As measured, YNbO4 (C2/c) has a band gap of 4.4 eV (transmittance). Calculations on YNbO4 (space group P2/c, monoclinic) with HSEsol yield a calculated band-gap energy of 4.99 eV.

Calculations on Mg2La (space group P63/mmc) with DFT (r2SCAN) yield a density of states within about 0.4 eV of the Fermi energy of 0.963 states/eV per atom.

With vdW-DF2, we obtain for the V(Zr)^0 defect (site 2 of 2) in Zr4SnC2Sb (space group P-6m2, hexagonal) (32-atom cell, chemical potentials of the pure elements) (remark: doubtful: it includes the strain energy of another functional's geometry) a formation enthalpy of 3.08 eV.

With PET-OMAD-S (machine-learned potential), we obtain for PdCuAu3 (space group Cm) an arithmetic mean of the Voigt and Reuss shear moduli of 34.47 GPa, a modulus of elasticity (Hill average) of 96.78 GPa, a highest phonon frequency at q = 0 for the cell used in the calculation of 177.9 cm-1, an excess enthalpy over a mechanical mixture of I4/m PdCu4 and I4/m PdAu4 of -2.726 meV/atom, a νH of 0.404 and a longitudinal wave speed cL in a polycrystal of 3.608 km/s.

Calculations on SnZnGe2O6 (space group R3) with hybrid DFT (HSE06) yield a density of states within about 0.4 eV of the Fermi energy of 0.058 states/eV per atom.

Calculations on PdFeTe2 (space group P-3m1, trigonal) with PET-OMat-S (machine-learned potential) (remark: without LO-TO splitting) yield a top zone-centre optical mode of 189 cm-1.

With optB88-vdW+U, we obtain for the V(Cr)^0 defect in CrSnO2 (space group R-3m, rhombohedral) (cell size N_atoms = 28) a density of states within about 0.4 eV of the Fermi energy of 0.279 states/eV per atom, a spin polarisation of the electronic states near the Fermi level of 53.60 %, a total spin magnetic moment of the cell of 17.11 Bohr magnetons and a maximum local spin moment of 2.939 Bohr magnetons.

Calculations on the Sb(Te) defect (site 3 of 8) in ordered Cd0.125Hg0.875Te (space group Cm, monoclinic) (1 in every 24 substituted) with r2SCAN+D4 (remark: doubtful: it includes the strain energy of another functional's geometry) yield a substitution energy E_sub of 0.95 eV.

Calculations on an ultrathin sheet of Sn3S2Se4 (space group C2/m, monoclinic) (thickness 1 layer) with HSE06@PBE yield an ionization energy of 6.57 eV.

Calculations on a (100) slab of Mg3Hf2TiN6 (thickness ≈ 13 Å, indices referred to the ordered cell, Ca substituted for the outermost Mg) with DFT (PBEsol) yield an ionization energy of 2.83 eV.

Calculations on a (010) film of SrWO4 (about 12 Å thick (on the ordered crystal's own axes)) with HISS yield a calculated lowest direct band-gap energy E_dir of 6.175 eV.

Calculations on LiIn2BiSeS (space group Imm2) with DFT (PBEsol) yield a θD from elastic constants of 170.7 K.

Calculations on the Ta(Ti)^0 defect in TiTaSi (space group P31m, trigonal) (27-atom cell, chemical potentials of the pure elements) with DFT-LDA (remark: doubtful: it includes the strain energy of another functional's geometry) yield a formation enthalpy of 0.66 eV.

Calculations on the Zr(Nb) defect in Cr3Si-type Nb3Rh (1 in every 24 substituted) with DFT (r2SCAN) yield a unit-cell edge length a of 5.159 Å, an average nearest-neighbor distance at the 14-coordinate dopant site of 3.021 Å and a per-atom volume change ΔV/V0 of 0.623 %.

Calculations on the Ru(Si) defect in MgSiO3 ilmenite (1 in every 14 substituted) with r2SCAN-L yield a total spin magnetic moment of the cell of 2 Bohr magnetons and a maximum local spin moment of 1.488 Bohr magnetons.

Calculations on the V(O)^0 defect in SrTaNO2 (space group I4cm, tetragonal) (40-atom cell, chemical potentials of the pure elements) with SCAN (remark: doubtful: it includes the strain energy of another functional's geometry) yield a formation enthalpy of 6.62 eV.

Calculations on a (10-10) slab of Nb2RuAl3 (space group P63/mmc, hexagonal) (thickness t = 4.5 Å) with DFT (PBEsol) (remark: doubtful) yield an E_vac − EF of 3.96 eV.

With r2SCAN+rVV10, we obtain for the Ag(Cu) defect in YCu2O4 (space group C2/c, monoclinic) (1 in every 8 substituted) a substitution energy E_sub of 1.40 eV.

Calculations on a neutral O interstitial in La2Pd4InGe3 (space group P-4m2) (30-atom cell) with AM05 yield a density of states within about 0.4 eV of the Fermi energy of 0.522 states/eV per atom.

Calculations on Mn4Al3GaGe4 (space group I4mm, tetragonal) with DFT (PBEsol) yield a magnetization M of 0.55 μB per atom.

With DFT-LDA, we obtain for a (11-20) slab of UCuGe (space group P-6m2, hexagonal) (thickness t = 4.1 Å) a surface formation energy of 1.79 J m-2.

With BEEF-vdW, we obtain for the Cu(Pt) defect in Nb6PtAg (space group Pm-3, cubic) (1 in every 4 substituted) a substitution energy E_sub of 1.98 eV.

With DFT (r2SCAN), we obtain for the (10-10) surface of CaPt2In (space group P63/mmc) (7.9 Å film) a mean nearest-neighbor separation of 2.729 Å, a slab thickness d between the centres of the outermost atoms of 6.287 Å and a minimum atomic pair distance r_min of 2.610 Å.

With PET-OMat-S (machine-learned potential), we obtain for CaCu4As2 (space group P42/mnm) an atomic volume of 15.8 Å³ per atom.